Calculated properties

HSE06+D3(BJ) gives Nb<sub>5</sub>Se<sub>2</sub> [No. 139] a volume of 17.1 Å³ per atom. CHGNet 0.3.0+D3(BJ) (machine-learned potential) gives 1T-SnSe<sub>2</sub> (+1.5% isotropic strain within the (10-10) plane) a volume of 24.7 Å³ per atom. When unstrained SnSe2 (P-3m1) is measured, the volume is 25.64 Å³/atom (diffraction). SCAN+rVV10 predicts that FeNiAl<sub>2</sub> [No. 123] has a volume of 11.3 Å³ per atom. MS2 gives NiAs-type ScTe [P63/mmc] a volume of 25.2 Å³ per atom. PET-OMat-S (machine-learned potential) predicts that TaV<sub>2</sub> [No. 65] (+1.6% [100] uniaxial strain) has a volume of 15.2 Å³ per atom. When unstrained TaV2 (Fd-3m) is measured, the volume is 15.29 Å³/atom (diffraction). r2SCAN+D3(BJ)-ATM predicts that SnPt<sub>2</sub>S<sub>3</sub>Se<sub>3</sub> [No. 156] has a volume of 21.6 Å³ per atom. r2SCAN predicts that ScNiO<sub>3</sub> [No. 62] (non-spin-polarized) has a volume of 9.5 Å³ per atom. MACE-MPA-0 (machine-learned potential) predicts that Cs<sub>3</sub>K<sub>2</sub>AgSb<sub>2</sub> [No. 166] (-3.6% isotropic strain within the (10-10) plane) has a volume of 40.3 Å³ per atom. PET-OMat-S (machine-learned potential) predicts that HgCdSeTe [P-4m2] (Pmm2 order with 33% unlike pairs) has a volume of 33.4 Å³ per atom. PBEsol gives CoNiAl<sub>12</sub> [No. 2] a volume of 15.2 Å³ per atom. rev-vdW-DF2 predicts that Hf<sub>2</sub>SSe<sub>3</sub> [No. 156] (-1% isotropic strain within the (0001) plane) has a volume of 23.7 Å³ per atom. PET-OMat-S (machine-learned potential) gives Bi2CN2O2 [P-3m1] (-2.4% biaxial strain in the (10-10) plane) a volume of 15.6 Å³ per atom. MACE-MPA-0 (machine-learned potential) predicts that RhCo<sub>5</sub>Ni<sub>4</sub> [No. 156] (-0.75% isotropic strain within the (0001) plane) has a volume of 11.3 Å³ per atom. r2SCAN+rVV10 predicts that GeSnS<sub>2</sub>Te<sub>2</sub> [No. 164] has a volume of 25.2 Å³ per atom. SevenNet-l3i5 (machine-learned potential) gives Np [No. 129] (+3.6% isotropic strain within the (001) plane) a volume of 18.8 Å³ per atom. When unstrained Np (Pnma) is measured, the volume is 19.22 Å³/atom (diffraction). PBEsol gives Si<sub>5</sub>Ge<sub>3</sub>C<sub>2</sub> [No. 8] (external pressure of 12 GPa) a volume of 15.0 Å³ per atom. r2SCAN predicts that Ga4Al2PSb5 [R3] (-3% biaxial strain in the (10-10) plane) has a volume of 26.4 Å³ per atom. HSE06 predicts that Hf<sub>3</sub>Ti<sub>3</sub>Ir<sub>2</sub> [No. 155] has a volume of 17.5 Å³ per atom. PET-MAD-S 1.6+D3(BJ) (machine-learned potential) gives GaNbO<sub>4</sub> [No. 1] a volume of 12.6 Å³ per atom. Experiment gives GaNbO4 (C2) a volume of 12.59 Å³/atom (diffraction). mBEEF predicts that WFe₂AuN [P4/mmm, #123] (remark: not the ground state) has a volume of 12.4 Å³ per atom. PET-OMAD-S (machine-learned potential) predicts that Hf<sub>5</sub>In<sub>3</sub> [No. 65] has a volume of 21.1 Å³ per atom. r2SCAN+rVV10 predicts that SnVMoS<sub>6</sub> [No. 156] (external pressure of 4 GPa) has a volume of 18.0 Å³ per atom. PBEsol gives CsGeO<sub>6</sub>Br [No. 149] (remark: doubtful: two programs disagree under PBEsol) a volume of 15.7 Å³ per atom. MACE-MPA-0 (machine-learned potential) gives Ni7AlGe2 [I4/mmm] (+1.5% biaxial strain in the (001) plane) a volume of 12.8 Å³ per atom.